MnBi2Te4 (R-3m), -3% uniaxial strain parallel to [11-20] by LDA => average volume per atom 29.8 Å^3/atom; vs experiment: unstrained MnBi2Te4 (R-3m): volume = 31.69 Å³/atom (diffraction)
Ge2C3 (R-3m) by r2SCAN => average volume per atom 10.7 Å^3/atom
NaTaS3 (R3m), at 2 GPa by PBEsol => average volume per atom 21.6 Å^3/atom
Ga2AsCl (Pmn2_1), +2% biaxial strain parallel to (001) by r2SCAN => average volume per atom 27.0 Å^3/atom
Sn2PbSi5 (Cm) by PBE => average volume per atom 26.3 Å^3/atom
Ta3AlC2 (P6_3/mmc) by PBE => average volume per atom 13.2 Å^3/atom; vs experiment: volume = 13.18 Å³/atom (293 K, diffraction)
Li4Au3Cu3Ge2 (Cm), +3.6% biaxial strain parallel to (010) by PET-MAD-S 1.6 (machine-learned potential) => average volume per atom 17.0 Å^3/atom
Cs2NaBr3 (P-3m1) by PET-MAD-S 1.6 (machine-learned potential) => average volume per atom 39.7 Å^3/atom
RhPtO4 (Pmmm), +1.2% biaxial strain in the (001) plane by SevenNet-0 (machine-learned potential) => average volume per atom 11.3 Å^3/atom
Zn2GaSi (Fm-3m), under 4 GPa by PBEsol => average volume per atom 15.2 Å^3/atom
MgZnAl4O8 (F-43m), +1.2% biaxial strain parallel to (001) by PET-OMAD-S (machine-learned potential) => average volume per atom 9.6 Å^3/atom
VOF (P21/c) by LDA => average volume per atom 9.6 Å^3/atom